First-principles data

According to r2SCAN meta-GGA, tetragonal TiNi6Zn intermetallic [P4/mmm] has an interband imaginary permittivity ε″ at 0.5 eV of 28, an interband imaginary permittivity ε″ at 0.75 eV of 49, an interband imaginary permittivity ε″ at 1 eV of 46, an interband imaginary permittivity ε″ at 1.25 eV of 52, an interband imaginary permittivity ε″ at 1.5 eV of 57 and an interband imaginary permittivity ε″ at 2 eV of 37.
According to r2SCAN meta-GGA, tetragonal ScTiCoRu intermetallic [P4mm] has a shear modulus of 83.8 GPa, a Young modulus of 213 GPa, a Poisson's ratio of 0.27, a calculated density of 7.05 g/cc, a bulk modulus of 154 GPa and a universal anisotropy factor A_U of 0.28.
According to r2SCAN meta-GGA, NiRu3As8 [P2/m] has an interband imaginary permittivity ε″ at 3 eV of 18 and an interband imaginary permittivity ε″ at 5 eV of 14.
At the r2SCAN+rVV10 level, LaHBr2 [P63/mmc] shows an in-plane (ab) hole effective mass of 3.0 mₑ and a hole effective mass along [001] of 2.4 mₑ.
At the r2SCAN meta-GGA level, Li2O2 [C2/m] shows a rate of change of the band gap with pressure of 32.4 meV/GPa, a calculated bandgap volume deformation potential α_V of -2.35 eV, a calculated derivative of the smallest direct gap with respect to ln V of -2.27 eV and a bulk modulus of 72.6 GPa. Experimentally, Li2O2 (P63/mmc) has a bulk modulus of 94.77 GPa (powder, synchrotron XRD in a diamond anvil cell to 57 GPa).
At the r2SCAN meta-GGA level, trigonal CdPdTeO6 [P-31c] shows an in-plane (ab) hole effective mass of 4.6 mₑ and a hole effective mass along [001] of 2.4 mₑ.
At the r2SCAN meta-GGA level, TiTaMoGa [P4mm] shows an elastic constant C11 of 294 GPa, an elastic constant C12 of 132 GPa, an elastic constant C13 of 121 GPa, an elastic constant C33 of 266 GPa, an elastic constant C44 of 93.4 GPa and an elastic constant C66 of 93.7 GPa.
According to r2SCAN+rVV10, monoclinic C4H14Cl2N2O6Zn [C2/c] has an average electron effective mass of 3.00 mₑ.